DFT results

[SevenNet-l3i5 (machine-learned potential)] Zn₄InAlO₇ (space group P6₃/mmc, #194): second-order elastic constant C44 = 44.12 GPa, ν (Hill average) = 0.348, vL (polycrystal) = 6.220 km/s, aggregate shear-wave velocity VS = 3.000 km/s, Debye temperature (elastic) = 438.3 K
[DFT (PBE)] La₂CrGa₁₀ (space group I4/mmm, #139): average volume per atom = 20.1 Å3/atom
[hybrid DFT (HSE06)] CrTi₃HfN₅ (space group I4mm, #107): maximum spin magnetic moment on a single atom = 2.368 Bohr magnetons
[SevenNet-l3i5 (machine-learned potential)] Nb₄BPSe₂ (space group P-3m1, #164) (remark: doubtful: it relaxed to a cell whose proportions differ from the given one's by over 8%): average volume per atom = 16.6 Å3/atom
[DFT (r2SCAN)] cubic spinel CdCr₂O₄: calculated Eg = 2.04 eV
[rigid-ion Morse (force field)] pyrite-type TiO2 (space group Pa-3), at 8 GPa: average volume per atom = 9.6 Å3/atom [experiment: TiO2 (P42/mnm) at ambient pressure: volume = 10.39 Å³/atom (300 K, diffraction)]
[DFT (PBEsol)] GaVS₄ (space group Cmmm, #65), at a pressure of 7.5 GPa: unit cell dimension a = 7.721 angstrom, cell length b = 7.990 angstrom, c-axis lattice parameter = 3.343 angstrom, theoretical density = 4.008 g/cc, average nearest-neighbor distance ⟨dNN⟩ = 2.280 angstrom, longest Ga bond length in the first coordination shell = 2.433 angstrom
[DFT (r2SCAN)] Hg₂Ge₂N₃Cl₃ (space group R3, #146): theoretical density = 6.681 g/cc, average nearest-neighbor distance ⟨dNN⟩ = 2.138 angstrom, unit cell dimension a = 5.670 angstrom, c-axis lattice parameter = 18.61 angstrom, avg. 1NN shell distance (Hg site) = 2.508 angstrom
[DFT (PBEsol)] Pb₂TiSnO₆ (space group Pmm2, #25): unit cell dimension a = 3.994 angstrom, cell length b = 7.933 angstrom, c-axis lattice parameter = 4.138 angstrom, theoretical density = 8.575 g/cc, average nearest-neighbor distance ⟨dNN⟩ = 2.047 angstrom
[DFT (PBEsol)] KScSn₂O₆ (space group P4/mmm, #123), at a pressure of 4 GPa: volume change = -2.317 %
[DFT (PBE)] spinel MnIn₂O₄ (remark: without LO-TO splitting): highest Γ-point phonon frequency = 526 cm⁻¹
[DFT (PBE)] scheelite CaWO₄: εs = 11.4 [experiment: static permittivity = 10 (ceramic, microwave frequency)]
[SevenNet-l3i5 (machine-learned potential)] Ta₃Nb₂C₅ (space group Cm, #8), +0.5% uniaxial deformation along [001]: average volume per atom = 11.7 Å3/atom
[r2SCAN+D3(BJ)] ScGaSe₂Te (space group R3m, #160): average volume per atom = 24.4 Å3/atom
[DFT (PBE)] Ca₂SeTe (space group R-3m, #166), biaxially strained by -3% in the (10-10) plane, cell otherwise fixed: average nearest-neighbor distance ⟨dNN⟩ = 2.980 angstrom, min. Ca–1NN distance = 2.945 angstrom, longest Ca bond length in the first coordination shell = 3.122 angstrom
[DFT (PBE)] PtTe₂, two-dimensional (2D) nanosheet: electron affinity χ = 4.03 eV